{"formula": "ThRuSi", "sg": "P4/nmm", "xc": "r²SCAN", "volume [Å³ per atom]": 20.6}
{"formula": "ScRu2Si2", "sg": "I4/mmm", "xc": "r²SCAN", "volume [Å³ per atom]": 15.7}
{"formula": "Fe3Al2Ge3", "sg": "P-1", "xc": "r²SCAN", "volume [Å³ per atom]": 13.3}
{"formula": "NbCuTl₂Te₄", "sg": "C2", "xc": "r2SCAN+rVV10", "volume [Å³ per atom]": 32.0}
{"formula": "Na2TlAgF6", "sg": "R3", "xc": "HSE", "volume [Å³ per atom]": 15.2}
{"formula": "Li3MgZn2N3", "sg": "Imm2", "xc": "HSE", "volume [Å³ per atom]": 9.8}
{"formula": "ScPtZn", "sg": "I4mm", "xc": "r²SCAN", "volume [Å³ per atom]": 16.6}
{"formula": "SbTe₂", "sg": "P3̄m1", "xc": "r2SCAN+rVV10", "volume [Å³ per atom]": 31.7}
{"formula": "CsKBr2", "sg": "Fm-3m", "xc": "r2SCAN+rVV10", "volume [Å³ per atom]": 35.2}
{"formula": "TlGa2S2", "sg": "P-6m2", "xc": "r2SCAN+rVV10", "volume [Å³ per atom]": 23.1}
{"formula": "ZrICl", "sg": "P2/m", "xc": "r2SCAN+rVV10", "volume [Å³ per atom]": 26.0}
{"formula": "CuYSi₂", "sg": "Cmcm", "xc": "r²SCAN", "volume [Å³ per atom]": 16.8}
{"formula": "LiMg2Pd3Sb3", "sg": "Imm2", "xc": "r²SCAN", "volume [Å³ per atom]": 20.4}
{"formula": "TcLaAsO", "sg": "P4/nmm", "xc": "r²SCAN", "volume [Å³ per atom]": 18.5}
{"formula": "K3BN2", "sg": "P42/mnm", "xc": "r2SCAN+rVV10", "volume [Å³ per atom]": 19.1}
{"formula": "Au₂LaSi₂", "sg": "I4/mmm", "measured": "volume 19.15 Å³/atom (diffraction)", "xc": "r²SCAN", "volume [Å³ per atom]": 19.6}
{"formula": "AlNaBr₄", "sg": "I4₁/a", "xc": "r²SCAN", "volume [Å³ per atom]": 34.5}
{"formula": "Bi₂RuTi₃Zr₃", "sg": "P6̄2m", "xc": "r²SCAN", "volume [Å³ per atom]": 20.8}
{"formula": "ZnLiNaBr₄", "sg": "I4̄", "xc": "r2SCAN+rVV10", "volume [Å³ per atom]": 27.1}
{"formula": "PbRh₂Sr", "sg": "Fm3̄m", "xc": "r²SCAN", "volume [Å³ per atom]": 19.9}
{"formula": "In3PO4", "sg": "P1", "xc": "r²SCAN", "volume [Å³ per atom]": 17.4}
{"formula": "ZrNI", "sg": "Cc", "xc": "r2SCAN+rVV10", "volume [Å³ per atom]": 24.5}
{"formula": "PdMgTe", "sg": "F4̄3m", "xc": "r²SCAN", "volume [Å³ per atom]": 21.4}
{"formula": "ZnWN2", "sg": "P63mc", "xc": "HSE", "volume [Å³ per atom]": 10.4}
{"formula": "Sc2Ti2O7", "sg": "C2/m", "xc": "r²SCAN", "volume [Å³ per atom]": 13.1}
{"formula": "RbNaBi2", "sg": "P4/mmm", "xc": "r2SCAN+rVV10", "volume [Å³ per atom]": 31.5}
{"formula": "Cu₄NaS₄", "sg": "P3̄m1", "xc": "r²SCAN", "volume [Å³ per atom]": 16.8}
{"formula": "YHg2Pb", "sg": "P4/mmm", "xc": "r²SCAN", "volume [Å³ per atom]": 24.9}
{"formula": "orthorhombic TiNd₂O₅", "measured": "volume 14.61 Å³/atom (diffraction)", "xc": "r²SCAN", "volume [Å³ per atom]": 14.8}
{"formula": "Bi₂SnCs₂", "sg": "Ibam", "xc": "r²SCAN", "volume [Å³ per atom]": 50.7}
{"formula": "Li₃NaS₂", "sg": "P4/nmm", "xc": "r2SCAN+rVV10", "volume [Å³ per atom]": 16.2}
{"formula": "CrB-type VB", "measured": "volume 9.43 Å³/atom (diffraction)", "xc": "GGA-PBE", "volume [Å³ per atom]": 9.1}